Simulation summary

| Crystal | Space group | measured | Theory | Calculated widest gap near the Fermi level [eV] | Calculated gap between filled and empty levels [eV] |
|---|---|---|---|---|---|
| orthorhombic gallium tantalum oxide (GaTaO4) | No. 30 | GaTaO4 (P2/c): band gap = 4.61 eV (powder, diffuse reflectance) | HSE | 5.074 | 5.074 |